We ran HSE06 hybrid DFT on Sr2Bi2O2Se3 (space group C2/m) and found that its calculated smallest direct gap is 1.73 eV.
We ran r2SCAN meta-GGA on monoclinic Y6C3Te2 (space group C2/m, monoclinic) and found that its V/N is 23.5 Å³/atom.
We ran AMSET without the carriers' screening of phonons (r²SCAN's bands fitted to HSE06's, with spin-orbit coupling) on YCuTe2 (space group P3m1) (temperature: 600, bands: hse06, carriers: electrons, doping: 19) and found that its μe (AMSET, 600 K) is 25 cm²/(V s), its AMSET-calculated n-type mobility at 600 K along the axis with the second-highest mobility is 35 cm²/(V s), its Fröhlich scattering fraction for electrons in the impurity-free crystal at 600 K is 94 %, its electron POP scattering rate at 600 K (undoped crystal) is 114.7 per ps, its electron mobility at n = 10¹⁹ cm⁻³ and 600 K (AMSET) is 23 cm²/(V s) and its electrical conductivity at an electron concentration of 10¹⁹ cm⁻³ and 600 K (AMSET) is 36 S/cm.
When hexagonal SrGaAsO (space group P6_3mc, hexagonal) (temperature: 300) is calculated with Boltzmann equation in PET-MAD, on a structure that the potential relaxed and DFT didn't, the MLIP-BTE fraction of phonon thermal conductivity arising from intermode tunneling at 300 K is 0.95 %, the 4-phonon scattering normalised by total scattering for heat-transporting modes at 300 K (phonon Boltzmann equation, MLFF) is 8.0 %, the phonon MFP at 50% of cumulative κL at 300 K from the Boltzmann transport equation with an MLIP is 27.5 nm, the κph(300 K) along a from Boltzmann transport with a machine-learned force field is 9.13 W/m-K, the lattice contribution to the thermal conductivity along b at 300 K (Boltzmann transport, ML interatomic potential) is 9.13 W/m-K and the MLIP-based BTE lattice thermal conductivity along c at 300 K is 5.10 W/m-K.
We ran r²SCAN0 on tetragonal cadmium fluoride (CdF2) (space group P4_2/mnm, tetragonal) and found that its net spin moment is 0.00 μB per atom.
We ran r2SCAN meta-GGA on the (011) surface of Zr3ZnN (space group Cmcm) and found that its E_vac − EF is 3.55 eV.
When rhombohedral Zr2ZnAl3 (space group R-3m, rhombohedral) is calculated with r²SCAN+rVV10, the E_f is -0.58 eV/atom.
We ran r2SCAN meta-GGA on orthorhombic Ba2Pd3(021) surface (space group Cmce, orthorhombic) and found that its E_surf is 0.67 J m⁻².
We ran HSE06 hybrid DFT on orthorhombic perovskite strontium hafnate (space group Pnma, orthorhombic) and found that its calculated smallest direct gap is 5.87 eV and its calculated band gap with SOC is 5.76 eV. In the lab, SrHfO3 (Pnma) shows a band gap of 6.1 eV (film, spectroscopic ellipsometry).
When monoclinic Hf3C2O(20-3) surface (space group C2/m, monoclinic) is calculated with r2SCAN meta-GGA, the E_surf is 1.99 J m⁻².
We ran r²SCAN+U on orthorhombic YMoO3 (space group Pnma, orthorhombic) and found that its E_f is -2.96 eV/atom.
When tetragonal BaLa2PtO5 (space group P4/mbm, tetragonal) is calculated with G₀W₀@r²SCAN, before the exciton, the calculated fundamental gap from G0W0 without electron–hole interaction is 3.97 eV.
We ran r²SCAN+rVV10 on rhombohedral Ta3Pd2 (space group R-3m, rhombohedral) and found that its charge-current spin polarization Pj (majority spin positive) is 0.00 %, its √⟨v_F²⟩ is 4.90 10⁵ m/s, its lowest plasma frequency ωp along any direction is 4.02 eV, its ρλ product is 7.8 10⁻¹⁶ Ω m², its (ρλ)_min (best transport axis) is 6.2 10⁻¹⁶ Ω m² and its ρ0λ along the worst transport axis is 15.6 10⁻¹⁶ Ω m².
We ran r2SCAN meta-GGA on tetragonal lead bismuth oxyiodide (PbBiO2I) (space group I4mm, tetragonal) and found that its electronic part of the relative permittivity at the r²SCAN level is 6.76.
When SrAg12 (space group I4/mmm) is calculated with r2SCAN meta-GGA, the bulk elastic modulus is 83 GPa.
When La3ZnO (space group Cmcm) (spin-orbit: if heavy) is calculated with r2SCAN meta-GGA, the r2SCAN electron-phonon resistivity at 300 K in the lowest-resistivity direction, including any SOC correction is 94.38 μΩ·cm, the ρ_max/ρ_min over directions (r2SCAN, SOC-corrected where applicable) is 1.26, the r2SCAN Ziman electron-phonon resistivity at 77 K, SOC-corrected where applicable is 23.20 μΩ·cm, the d ln ρe-ph/dT at T = 300 K (r2SCAN, SOC-corrected where applicable) is 0.345 % per K, the Drude relaxation time at 300 K is 5.43 fs and the r2SCAN plasma frequency is 2.88 eV.
We ran r2SCAN meta-GGA on beta-rubidium oxalate and found that its modulus of rigidity (G) is 12 GPa and its E is 31 GPa.
When MgHf3N4 (space group Pm-3m) is calculated with r2SCAN meta-GGA, the density is 11.33 g cm⁻³, the energy relative to the most stable decomposition products is -18 meV/atom, the cohesive energy is 6.82 eV/atom and the DOS at EF is 0.14 per eV per atom.
We ran G0W0 with spin-orbit coupling on beta-TaON (space group P21/c) and found that its calculated band-gap energy is 3.04 eV. Measurements on it find a band gap of 2.5 eV.
We ran r2SCAN meta-GGA on monoclinic Ba5Ga6O14 (space group P2_1/c, monoclinic) (temperature: 300) and found that its r2SCAN BTE lattice thermal conductivity along c at 300 K is 1.13 W/m-K.
We ran r2SCAN meta-GGA on rock-salt GaN (space group Fm-3m) and found that its E_f is -0.18 eV/atom. In experiments on GaN (P63mc), the formation enthalpy is -160 kJ/mol.
When orthorhombic Zr2Al3(100) surface (space group Fdd2, orthorhombic) is calculated with r2SCAN meta-GGA, the E_vac − EF is 3.85 eV.
We ran r2SCAN meta-GGA on rhombohedral Sc3TiO6(11-20) surface (space group R-3, rhombohedral) and found that its E_surf is 1.34 J m⁻².
When InAl2As3 (space group Cc) is calculated with r²SCAN+rVV10, the κph,a (300 K, r2SCAN BTE) is 21.59 W/m-K, the component of the lattice thermal conductivity tensor along b at 300 K (DFT-r2SCAN, BTE) is 18.62 W/m-K, the r2SCAN BTE lattice thermal conductivity along c at 300 K is 20.03 W/m-K, the phonon MFP at 50% of cumulative κL at 300 K from the Boltzmann transport equation with r2SCAN is 352.4 nm, the lattice contribution to the thermal conductivity at 300 K (directional average, single isotope per element, r2SCAN + BTE) is 20.16 W/m-K and the four-phonon (4ph) share of scattering among the phonons responsible for heat transport at 300 K from the Peierls–Boltzmann equation in r2SCAN is 11.1 %.
When monoclinic K2Cu2ThS4 (space group C2/m, monoclinic) is calculated with HSE06, with r²SCAN's spin-orbit correction, the calculated photodiode Eg is 2.08 eV.
We ran r2SCAN meta-GGA on Ta4MoFe (space group P4/mmm) and found that its width of the energy window where the principal components of Re ε differ in sign is 0.00 eV, its C* value in CIELAB colour space is 3, its L* colour parameter is 80, its CIELAB red–green component is 2, its b* is 2 and its minimum ħω_p over polarizations is 2.87 eV.
We ran r²SCAN+U on monoclinic LuWO4 (space group P2/c, monoclinic) and found that its V/N is 11.8 Å³/atom.
When hexagonal CsSmO2 (space group P6_3/mmc, hexagonal) is calculated with r2SCAN meta-GGA, the V/N is 19.6 Å³/atom. In experiments on CsSmO2 (P63/mmc), the volume is 19.49 Å³/atom (diffraction).
When cubic In4GeS4 (space group Pa-3, cubic) (temperature: 300) is calculated with Boltzmann equation in PET-MAD, on a structure that the potential relaxed and DFT didn't, the MLIP-BTE fraction of phonon thermal conductivity arising from intermode tunneling at 300 K is 4.97 %, the 4-phonon scattering normalised by total scattering for heat-transporting modes at 300 K (phonon Boltzmann equation, MLFF) is 4.3 %, the phonon MFP at 50% of cumulative κL at 300 K from the Boltzmann transport equation with an MLIP is 236.4 nm, the κph(300 K) along a from Boltzmann transport with a machine-learned force field is 3.90 W/m-K, the lattice contribution to the thermal conductivity along b at 300 K (Boltzmann transport, ML interatomic potential) is 3.90 W/m-K and the MLIP-based BTE lattice thermal conductivity along c at 300 K is 3.90 W/m-K.
We ran r2SCAN meta-GGA on monoclinic ZnBe2Te3(101) surface (space group Cc, monoclinic) and found that its E_surf is 0.39 J m⁻².
When orthorhombic Cs2Mg3Te4 (space group Ibam, orthorhombic) (temperature: 300) is calculated with HSE06 hybrid DFT, the component of the lattice thermal conductivity tensor along c at 300 K (DFT-HSE06, BTE) is 0.34 W/m-K.
We ran r2SCAN meta-GGA on tetragonal CaGeN (space group P4/nmm, tetragonal) and found that its phonon MFP at 50% of cumulative κL at 300 K from the Boltzmann transport equation with r2SCAN is 12.1 nm and its four-phonon (4ph) share of scattering among the phonons responsible for heat transport at 300 K from the Peierls–Boltzmann equation in r2SCAN is 14.0 %.